[r2SCAN+rVV10+SOC] BaAl2Ga2O7 (P63/m), at 1.5 GPa: harmonic average of the effective mass of holes over crystal directions = 2.225 mₑ
[vdW-DF] Al₄CuNi₂ (R3̄m, No. 166) (remark: doubtful: it includes the strain energy of another functional's geometry): E_f = -0.45 eV atom⁻¹
[SCAN] 3R-TaSe₂ (R3m, No. 160), pressure: 6 GPa: electronic DOS in a window of about ±0.2 eV centered on the Fermi energy = 0.734 states/eV per atom, avg. Fermi velocity vF = 3.066 10⁵ m/s
[MS2] Ga3AlP2As2 (Fmm2), +0.5% biaxial strain in the (100) plane: calculated Eg = 1.55 eV
[MACE-MPA-0 (machine-learned potential)] SnAg₂S₂Te (Cmc2₁, No. 36), +1.5% [100] uniaxial strain, lateral dimensions fixed: energy difference ΔE with respect to the unstrained lattice = 1.105 meV atom⁻¹, uniaxial stress σ (positive in tension) = 0.848 GPa
[HLE16] VMnKF₆ (P312, No. 149), (0001) in-plane biaxial strain of -3%: highest spin magnetic moment among all atomic sites = 4.727 Bohr magnetons
[SevenNet-0 (machine-learned potential)] YTaO4 (P-4m2), at 5 GPa: V/N = 11.3 A^3/atom; vs experiment: YTaO4 (P2/c) at ambient pressure: volume = 12.25 Å³/atom (diffraction)
[PBEsol+U+SOC] NpBr₃ (P6₃/m, No. 176), (0001) in-plane biaxial strain of +1.6%: total magnetic moment per atom = 0.91 μB per atom
[HSE06] BaCs₂O₂ (P1̄, No. 2): calculated Eg = 2.33 eV
[r2SCAN] TaZr₅Ge₄ (P4/m, No. 83), (001) in-plane biaxial strain of -2%: calculated Eg = 0.00 eV
[HSE06] GaSc₃In₂N₆ (Pm, No. 6): mass per unit volume = 6.261 g cm⁻³, average nearest-neighbour interatomic distance = 2.215 Å, a-axis lattice constant = 5.545 Å, lattice parameter b = 3.192 Å, unit cell dimension c = 7.766 Å, ∠(a, c) of the conventional cell = 90.42 °
[LDA] SnHfSe₂Te₂ (Pm, No. 6), (001) in-plane biaxial strain of -1%: electronic DOS in a window of about ±0.4 eV centered on the Fermi energy = 0.329 states/eV per atom
[ωB97X] 1T-HfSe₂ (P3̄m1, No. 164): calculated lowest direct bandgap = 6.529 eV; vs experiment: smallest direct gap = 2.02 eV (1T, reflectivity)
[EAM (force field)] Mo₁₁Co (Immm, No. 71) (remark: without LO-TO splitting): highest optical phonon frequency at Γ = 271 cm⁻¹
[r2SCAN] InIrNbLi (F4̄3m, No. 216) (remark: without LO-TO splitting): highest optical phonon frequency at Γ = 404 cm⁻¹
[OFR2] γ-CuTi-type AgTi: electronic DOS in a window of about ±0.2 eV centered on the Fermi energy = 0.513 states/eV per atom
[r2SCAN] FeMn₅ (Cm, No. 8), (100) in-plane biaxial strain of +1.6%: a-axis lattice constant = 8.876 Å, lattice parameter b = 2.489 Å, unit cell dimension c = 5.905 Å, mass per unit volume = 8.719 g cm⁻³, out-of-plane strain ε⊥ for the (100) orientation = -1.373 %
[MGGAC] wurtzite ZnSe, -2.25% axial strain in the [11̄00] direction: harmonic average of the effective mass of holes over crystal directions = 0.452 mₑ; vs experiment: unstrained ZnSe (F-43m): hole mass = 0.6 m_e (density-of-states)
[optB88-vdW] CuSb (P21/m), at 4 GPa: electronic DOS in a window of about ±0.2 eV centered on the Fermi energy = 0.397 states/eV per atom, avg. Fermi velocity vF = 9.837 10⁵ m/s
[LDA+SOC] Re3Ir (Pm-3m), +1% biaxial strain in the (001) plane: calculated Eg = 0.00 eV
[rVV10] AgY₄Mg₃ (P4/mmm, No. 123), (110) in-plane biaxial strain of -1.5%: electronic DOS in a window of about ±0.2 eV centered on the Fermi energy = 1.114 states/eV per atom
[r2SCAN+SOC] GaZr₄Si (I422, No. 97), pressure: 3 GPa: electronic DOS in a window of about ±0.2 eV centered on the Fermi energy = 0.683 states/eV per atom
[PBEsol] NiRh₄La₂As₃ (P4̄m2, No. 115) (remark: doubtful): spin polarisation in the vicinity of the Fermi level = -15.70 %, highest spin magnetic moment among all atomic sites = 0.343 Bohr magnetons
[PBEsol] PbV₃C (Cmcm, No. 63): E_f = -0.17 eV atom⁻¹
[PBE0] CsSiS₃ (P1̄, No. 2): calculated lowest direct bandgap = 4.220 eV
[WC] TiN (P6₃/mmc, No. 194), pressure: 1.5 GPa: calculated Eg = 0.00 eV; vs experiment: TiN (phase not stated) at ambient pressure: band gap = 0 eV (metallic, no gap)
[LDA] Ti2AlC MAX phase (P63/mmc), -1% uniaxial strain along [0001]: electronic DOS in a window of about ±0.2 eV centered on the Fermi energy = 0.338 states/eV per atom
[HSE06] Be₂Si₂SbAs₃ (C2, No. 5): V/N = 20.1 A^3/atom
[HSE06+D3] C₂N₂Te (Cmce, No. 64), pressure: 4.5 GPa: V/N = 17.8 A^3/atom
[PET-OMat-S (machine-learned potential)] Zn₂AgMgTe₄ (Ama2, No. 40): bulk modulus K = 39 GPa
[MACE-MPA-0 (machine-learned potential)] Ni₂LaSi₂N (P4/mmm, No. 123): E_f = -0.47 eV atom⁻¹
[PBEsol] InAuO₂ (R3̄m, No. 166), using the AgInO₂ cell parameters (remark: without LO-TO splitting): highest optical phonon frequency at Γ = 606 cm⁻¹